Calculated properties

r2SCAN meta-GGA gives Pb2Zn3S5 (space group R3m) (at 6 GPa) a volume per atom of 22.4 A^3/atom.

LDA (VWN) gives Mg4NiPt2RhSb4 (space group I222) a N(E) within ~0.4 eV of EF of 0.510 states/eV per atom.

rev-vdW-DF2 predicts that S2Se2Sn2Te2Ti (space group C2/m) has a volume per atom of 26.0 A^3/atom.

DFT (PBEsol) gives CdNa6Sn2 (space group C2/m) a volume per atom of 28.4 A^3/atom.

SevenNet-l3i5+D3(BJ) (machine-learned potential) predicts that B4CCl6O (space group R3m) has a ΔHf of -0.75 eV atom⁻¹.

PBE+U gives KFe4F13 (space group I-4) a lattice parameter along the a axis of 9.289 angstrom and a c lattice constant of 5.021 angstrom.

MACE-MPA-0+D3(BJ) (machine-learned potential) gives CaCe2O4 (space group Fd-3m) a ΔHf of -3.29 eV atom⁻¹.

HSE06 hybrid DFT gives Cu2Nb (space group I4/mmm) an elastic-constant Debye temperature TD of 306.7 K.

r2SCAN meta-GGA gives B2DyFe3 (space group P6/mmm) (remark: doubtful: a reported test of magnetic order or of stability may not show what is said of it) a net magnetization of 1.67 μB per atom.

PET-OMAD-S (machine-learned potential) predicts that Mg6PtRh2 (space group P-3m1) ((0001) in-plane biaxial strain of +1%) has a volume per atom of 16.8 A^3/atom.

r2SCAN+D3(BJ) predicts that Bi2Se3 (space group C2/m) (pressurized to 2 GPa) has a theoretical minimum direct band gap of 0.472 eV. In experiments on Bi2Se3 (trigonal layered, R-3m) at ambient pressure, the band gap is 0.2 eV (optical measurement).

r2SCAN meta-GGA gives HfNb4Ta3 (space group Cmmm) a volume per atom of 18.5 A^3/atom.

MACE-MPA-0 (machine-learned potential) gives C4Hf2TaV3 (space group P-3m1) (remark: without LO-TO splitting) a highest optical phonon frequency at Γ of 594 cm⁻¹.

GW (G₀W₀@r2SCAN) predicts that Cd4MgSeTe4 (space group R3m) has a theoretical bandgap of 1.48 eV.

DFT-LDA predicts that Co2Ga4IrNi (space group R-3m) has a net magnetization of 0.15 μB per atom.

HSE06 hybrid DFT gives Al3Rh3Si (space group R-3m) a ΔHf of -0.99 eV atom⁻¹.

DFT-LDA predicts that Na4O5Se (space group I4) has an effective mass of electrons of 0.49 m_0.

DFT-LDA gives Cs6Hg4KP4Rb (space group Cm) (remark: doubtful) a hole effective mass (harmonic mean over directions) of 2.473 m_0.

HSE06 hybrid DFT predicts that BaLuAgS2Te (space group Cmcm) has a theoretical minimum direct band gap of 1.578 eV.

r2SCAN meta-GGA predicts that AlCu5Mn (space group P4/mmm) (fixed MnAu5Al cell) has a net magnetization of 0.00 μB per atom.

HSE06 hybrid DFT predicts that zinc-blende CdSe ((110) plane strained biaxially by +2.4%, remaining dimensions unchanged) has a theoretical bandgap of 1.31 eV. As measured, unstrained CdSe (zincblende, F-43m) has a band gap of 1.7 eV (300 K).

DFT (PBEsol) gives Cr2GaN (space group P63/mmc) a net magnetization of 0.16 μB per atom.

HSE06+D3(BJ) gives C10H6B2F4N4 (space group C2/m) (pressurized to 4 GPa) (remark: without LO-TO splitting) a highest optical phonon frequency at Γ of 3529 cm⁻¹.

HSE03 gives FO2RbSe (space group P21/m) ((001) in-plane biaxial strain of -1.6%) a theoretical bandgap of 4.89 eV.